Crystal; Symmetry; Case; Theory; Remark; Result; experimental value
ordered Sn0.2Ge0.8Te; C2/m; -; GGA-PBEsol; doubtful: the gap is so narrow that the bands may be crossed or inverted; calculated Eg (direct) 0.058 eV; -
C4Cl6; R-3m; at a pressure of 4.5 GPa; r2SCAN+D3(BJ); -; harmonic mean of the directional hole effective masses 1.164 m0; -
Mg2N3Sb; C2/c; -; r²SCAN; -; "Voigt–Reuss–Hill shear modulus 72.11 GPa; isotropic Young's modulus in the Voigt–Reuss–Hill (VRH) scheme 184.0 GPa; ν_VRH 0.276; longitudinal sound velocity vl (polycrystalline) 7.079 km/s; vt (polycrystal) 3.941 km/s"; -
36H-CSi; P3m1; (0001)-plane biaxial strain: -0.5%; HSE; -; calculated Eg (direct) 3.942 eV; unstrained CSi (3C, F-43m): smallest direct gap 6.0 eV (298 K)
Cr2FeGaN; P4/mmm; -; LDA; -; "electronic DOS in a window of about ±0.2 eV centered on the Fermi energy 0.864 states/eV per atom; near-EF spin polarization -7.10 %; Voigt–Reuss–Hill shear modulus 138.2 GPa; isotropic Young's modulus in the Voigt–Reuss–Hill (VRH) scheme 355.2 GPa; elastic stiffness c11 576.3 GPa; elastic stiffness c12 113.3 GPa"; -
Ag4Se8Sn3; R-3m; (11-20) biaxial strain, ε∥ = -2.4%, ε⊥ = 0; MACE-MPA-0 (machine-learned potential); -; "strain-induced change in total energy 8.631 meV/atom; mean in-plane stress (negative in compression) -3.054 GPa"; -
Cu2GaAlSe4; Ama2; -; PET-OMat-S (machine-learned potential); -; B0 60 GPa; -
BeCd4MgS6; Cm; -; PET-MAD-S 1.6 (machine-learned potential); -; B0 65 GPa; -
LaYFe2CSi2; Cm; +2.4% uniaxial strain along [010]; GGA-PBEsol; -; volume per atom 16.1 Å³ per atom; -
Hf2Se; P6_3/mmc; -; AM05; -; heat of formation -0.85 eV atom⁻¹; -
C3Hf5SiTa; P3m1; -; r²SCAN; -; "crystallographic density Dx 11.87 g/cm^3; mean nearest-neighbour (NN) spacing 2.334 Å; a-axis length 3.223 Å; unit cell dimension c 17.68 Å; average distance from the Hf site to its first coordination shell 2.586 Å"; -
CCl6SSr6; P4/mmm; -; r²SCAN; -; "Voigt–Reuss–Hill shear modulus 22.63 GPa; isotropic Young's modulus in the Voigt–Reuss–Hill (VRH) scheme 56.46 GPa; elastic stiffness c11 91.97 GPa; elastic stiffness c12 11.60 GPa; elastic stiffness c13 12.42 GPa; elastic stiffness c33 79.43 GPa"; -
Ir3B2; Imma; -0.5% uniaxial strain along [001]; BEEF-vdW; -; electronic DOS in a window of about ±0.2 eV centered on the Fermi energy 0.366 states/eV per atom; -
F13Fe4K; I-4; -; r²SCAN; -; total magnetic moment per atom 0.00 μB/atom; -
W; Im-3m; -; rev-vdW-DF2; -; volume per atom 15.9 Å³ per atom; volume 15.85 Å³/atom (diffraction)
RhPdNi2Ge2; P4mm; +1.5% uniaxial strain along [100]; MACE-MPA-0 (machine-learned potential); -; volume per atom 13.6 Å³ per atom; -
PtRuTa2; Cmmm; uniaxial strain ∥ [001]: -0.8%; r²SCAN; -; "electronic DOS in a window of about ±0.2 eV centered on the Fermi energy 0.503 states/eV per atom; strain-induced change in total energy 0.664 meV/atom; uniaxial tensile stress (negative in compression) -1.595 GPa"; -
La4FeCuCo2Ge8; Cm; -4.5% biaxial strain in the (001) plane; GGA-PBEsol; -; "electronic DOS in a window of about ±0.4 eV centered on the Fermi energy 0.548 states/eV per atom; strain-induced change in total energy 41.81 meV/atom; mean in-plane stress (negative in compression) -8.371 GPa"; -
Ga4PAsSb2; I-42m; -; GGA-PBEsol; -; volume per atom 24.8 Å³ per atom; -
C6H14O5; C2; at a pressure of 4.5 GPa; r2SCAN+D3(BJ); -; "largest H–ligand distance in the first coordination shell 1.099 Å; change in cell volume -14.17 %"; -
Pb2Sn2S3Te; Pmm2; -3.6% uniaxial strain along [100]; GGA-PBEsol; -; volume per atom 26.5 Å³ per atom; -
GaIn6N8Sc; P3m1; -; LDA; -; harmonic mean of the directional hole effective masses 0.262 m0; -
TaC; P-62m; -; r²SCAN; -; heat of formation -0.22 eV atom⁻¹; TaC (face-centred cubic, Fm-3m): formation enthalpy -144.8 kJ/mol
Cs2NaCrF6; Fm-3m; -; HSE; -; "Voigt–Reuss–Hill shear modulus 17.43 GPa; isotropic Young's modulus in the Voigt–Reuss–Hill (VRH) scheme 45.29 GPa; elastic stiffness c11 50.90 GPa; elastic stiffness c12 30.85 GPa; elastic stiffness c44 25.25 GPa; largest local magnetic moment (spin contribution) 2.596 μ_B"; -